DFT results

formula	space group	system	experiment	functional	result
La3Zn2Ge2	Immm	-	-	r²SCAN	elastic constant C11 135 GPa; elastic constant C12 35.1 GPa; elastic constant C13 38.1 GPa; elastic constant C22 108 GPa; elastic constant C23 39.3 GPa; elastic constant C33 118 GPa
NiV2O6	P42/mnm	-	NiV2O6 (P-1): volume = 10.88 Å³/atom (diffraction)	r2SCAN+U	V/N 9.8 Å3/atom
Ca2PCl	C2/c	-	-	r2SCAN+rVV10	n-type DOS effective mass 1.2 m₀; effective DOS Nc (T = 300 K) 3.1e+19 per cm³; spacing of the two lowest CBs 0.00 eV; hole effective mass mh* 1.1 m₀; density-of-states mass md* for holes 1.1 m₀; effective density of states in the valence band at 300 K 3e+19 per cm³
Rb6GeCl8	R-3	-	-	r2SCAN+rVV10	E_form -2.00 eV atom⁻¹
CeNiUO6	P-31c	-	-	r2SCAN+U	absolute local spin moment on Ni including SOC 1.67 μB; net spin magnetic moment including spin–orbit interaction 2.00 μB per formula unit
Ba2MnHfTe5	Cmc21	-	-	r2SCAN+rVV10	splitting between the top valence band and the next same-spin band 0.03 eV
CsAuPSe2S	C2/m	-	-	r2SCAN+rVV10	E_form -0.64 eV atom⁻¹
ordered ScTe0.5S0.5	R3m	-	-	r²SCAN	400–700 nm absorption cross section per volume of a sphere in water in the small-particle limit 20 μm²/μm³; 700–1350 nm absorption cross section per volume of a sphere in water in the small-particle limit 7.9 μm²/μm³
CaLaCuTe2Se	Cmcm	-	-	r2SCAN+rVV10 shifted to the HSE06 gap	calculated absorption onset relative to the band gap 0.60 eV; photon energy at which the direct absorption coefficient reaches 10 μm⁻¹ 2.79 eV; coefficient of direct absorption for 589 nm light 4.6 per μm; theoretical maximum power conversion efficiency of a 0.5 μm thick solar cell from direct absorption 16.7 %
K2FePu3O12	C2/m	-	-	r2SCAN+U	calculated lowest direct bandgap 1.32 eV; calculated electronic band gap Eg with SOC included 1.14 eV
Mg6In5Sn	Cmmm	119Sn Mössbauer effect	-	r²SCAN	Sn IS vs. CaSnO3 or SnO2 2.35 mm/s; nuclear quadrupole splitting of Sn 0.67 mm/s; principal EFG component Vzz at the Sn site -8.12 ×10²¹ V/m²; EFG asymmetry (Sn) 0.09
geversite (platinum diantimonide)	-	121Sb Mössbauer effect	-	r²SCAN	Sb isomer shift relative to InSb -0.26 mm/s; Sb quadrupole interaction eQV_zz -2.62 mm/s; principal EFG component Vzz at the Sb site 5.97 ×10²¹ V/m²; EFG asymmetry (Sb) 0.00
LaGe3	P63/mmc	-	-	r²SCAN	La 5d orbital occupancy per atom 2.2; occupied La 5d band centre relative to EF -3.25 eV; La 4f orbital occupancy per atom 0.3; occupied La 4f band centre relative to EF -1.37 eV; Ge 4s orbital occupancy per atom 1.5; occupied Ge 4s band centre relative to EF -8.18 eV
TaRu	P4/mmm	-	-	r²SCAN	bulk resistivity times mean free path along the axis where the product is largest 6.90 ×10⁻¹⁶ Ω m²
LaMgNiSn2	P4/nmm	-	-	r²SCAN	ħω_p (intraband, unscreened) 3.55 eV; minimum unscreened ħω_p over polarizations 1.84 eV; lowest-energy plasmon 13.11 eV; solar absorptance of an opaque sample 47 %; VLT (10 nm film) 26 %; width of the hyperbolic region 0.00 eV
La4PdTe3	P2/c	-	-	r2SCAN+rVV10	average atomic basin volume of lanthanum from Bader analysis 24.5 Å3; average atomic basin volume of palladium from Bader analysis 36.2 Å3; average atomic basin volume of tellurium from Bader analysis 42.2 Å3